YAl3B2N6 (Cm, #8) / rev-vdW-DF2 / ρ_calc 3.569 g/cm3 / mean nearest-neighbor separation 1.694 Å / lattice constant a 12.18 Å / lattice constant b 2.831 Å / lattice parameter c 7.896 Å / ∠(a, c) of the conventional cell 109.7 deg
LiCu4PSb2 (P4/mmm) / GGA-PBEsol / ρ_calc 5.549 g/cm3 / mean nearest-neighbor separation 2.433 Å / lattice constant a 3.669 Å / lattice parameter c 11.91 Å / mean bond length between the Sb site and its 5 nearest neighbours 2.644 Å
BaSnF6 (R-3) / GGA-PBE / ρ_calc 3.279 g/cm3 / mean nearest-neighbor separation 2.081 Å / lattice constant a 6.364 Å / lattice parameter c 16.03 Å / mean bond length between the Ba site and its 6 nearest neighbours 2.618 Å
rock salt CuO / GGA-PBE (remark: doubtful) / ρ_calc 6.903 g/cm3 / mean nearest-neighbor separation 2.123 Å / lattice constant a 4.246 Å / mean bond length between the Cu site and its 6 nearest neighbours 2.123 Å [measured: CuO (C2/c): density 6.4 g/cm³ (293 to 298 K)]
K6TaNbS16 (C2, #5) / GGA-PBE / ρ_calc 2.567 g/cm3 / mean nearest-neighbor separation 2.411 Å / lattice constant a 12.76 Å / lattice constant b 8.233 Å / lattice parameter c 12.76 Å / ∠(a, c) of the conventional cell 99.64 deg
Li8PbO6 (R-3, #148) / GGA-PBE / ρ_calc 4.167 g/cm3 / mean nearest-neighbor separation 1.947 Å / lattice constant a 5.591 Å / lattice parameter c 15.84 Å / mean bond length between the Pb site and its 6 nearest neighbours 2.226 Å [measured: a = 5.543, c = 15.63 Å (diffraction)]
Mn2Sb (P-62m, #189) / GGA-PBE / ρ_calc 7.870 g/cm3 / mean nearest-neighbor separation 2.607 Å / lattice constant a 6.914 Å / lattice parameter c 3.542 Å / mean bond length between the Sb site and its 9 nearest neighbours 2.671 Å [measured: Mn2Sb (P4/nmm): density 7 g/cm³]
Al2AsSb (P3m1, #156) / GGA-PBEsol / ρ_calc 3.999 g/cm3 / lattice constant a 4.177 Å / lattice parameter c 6.889 Å / mean bond length between the Al site and its 4 nearest neighbours 2.569 Å
D022 VAl3 (I4/mmm) / GGA-PBEsol / ρ_calc 3.797 g/cm3 / mean nearest-neighbor separation 2.644 Å / lattice constant a 3.739 Å / lattice parameter c 8.249 Å / mean bond length between the V site and its 12 nearest neighbours 2.737 Å [measured: a = 3.78, c = 8.321 Å (diffraction)]
BC2O (Pmm2, #25) / GGA-PBEsol / ρ_calc 2.239 g/cm3 / mean nearest-neighbor separation 1.371 Å / lattice constant a 2.480 Å / lattice constant b 2.872 Å / lattice parameter c 5.294 Å / mean bond length between the O site and its 4 nearest neighbours 1.938 Å
SbAlPAs (Cc, #9) / GGA-PBEsol / ρ_calc 4.827 g/cm3 / mean nearest-neighbor separation 2.463 Å / lattice constant a 8.707 Å / lattice constant b 7.808 Å / lattice parameter c 6.722 Å / ∠(a, c) of the conventional cell 129.9 deg
Cd3Sn2MgS6 (P4mm, #99) / rVV10 / ρ_calc 4.259 g/cm3 / mean nearest-neighbor separation 2.658 Å / lattice constant a 5.057 Å / lattice parameter c 12.07 Å / mean bond length between the S site and its 4 nearest neighbours 2.668 Å
YSbI6 (R3, #146) / PBE+D3(BJ) / ρ_calc 4.928 g/cm3 / mean nearest-neighbor separation 3.019 Å / lattice constant a 7.439 Å / lattice parameter c 20.51 Å / mean bond length between the Y site and its 6 nearest neighbours 3.018 Å
rock salt LaAs / GGA-PBEsol / ρ_calc 6.225 g/cm3 / mean nearest-neighbor separation 3.055 Å / lattice constant a 6.111 Å / mean bond length between the La site and its 6 nearest neighbours 3.055 Å [measured: a = 6.13 Å (NaCl type (B1))]
L11 CoPt, AFM, alternating (10-11) planes / GGA-PBEsol / ρ_calc 16.26 g/cm3 / mean nearest-neighbor separation 2.600 Å [measured: CoPt (phase not stated): density 15.7 g/cm³ (X-ray density)]
Hf6FeTeS (P-6, #174) / r²SCAN / ρ_calc 12.58 g/cm3 / lattice constant a 7.537 Å / lattice parameter c 3.452 Å / mean bond length between the Hf site and its 2 nearest neighbours 2.624 Å
CuSn5O6 (P4mm) / r²SCAN+D3(BJ) / ρ_calc 6.295 g/cm3 / mean nearest-neighbor separation 2.147 Å / lattice constant a 3.800 Å / lattice parameter c 13.76 Å / mean bond length between the Cu site and its 4 nearest neighbours 1.934 Å
In2Ga2AlN5 (R-3m) / GGA-PBEsol / ρ_calc 7.411 g/cm3 / mean nearest-neighbor separation 2.151 Å / lattice constant a 3.082 Å / lattice parameter c 38.08 Å / mean bond length between the In site and its 6 nearest neighbours 2.285 Å
TiTaNb2Rh4 (Amm2) / GGA-PBEsol / ρ_calc 11.29 g/cm3 / mean nearest-neighbor separation 2.634 Å / lattice constant a 4.233 Å / lattice constant b 7.068 Å / lattice parameter c 8.125 Å / mean distance between the Rh site and its first-shell neighbors 2.875 Å
KScHf2O6 (Pmm2) / GGA-PBEsol / ρ_calc 6.569 g/cm3 / mean nearest-neighbor separation 2.091 Å / lattice constant a 4.015 Å / lattice constant b 8.178 Å / lattice parameter c 4.134 Å / mean bond length between the Sc site and its 12 nearest neighbours 2.728 Å
Sr2ZrRuO6 (I4/m, #87) / r²SCAN / ρ_calc 5.901 g/cm3 / mean nearest-neighbor separation 2.125 Å / lattice constant a 5.667 Å / lattice parameter c 8.123 Å / mean bond length between the Zr site and its 6 nearest neighbours 2.073 Å
BaSrHfZrO6 (F-43m, #216) / GGA-PBEsol / ρ_calc 6.910 g/cm3 / mean nearest-neighbor separation 2.236 Å / lattice constant a 8.280 Å / mean bond length between the Zr site and its 6 nearest neighbours 2.080 Å
HfSiC2 (P63mc, #186) / GGA-PBEsol / ρ_calc 7.391 g/cm3 / mean nearest-neighbor separation 1.964 Å / lattice constant a 3.281 Å / lattice parameter c 11.11 Å / mean bond length between the Hf site and its 4 nearest neighbours 2.122 Å
Na6CSe (P-6m2, #187) / GGA-PBEsol / ρ_calc 2.116 g/cm3 / mean nearest-neighbor separation 2.661 Å / lattice constant a 4.869 Å / lattice parameter c 8.751 Å / mean bond length between the Se site and its 11 nearest neighbours 3.161 Å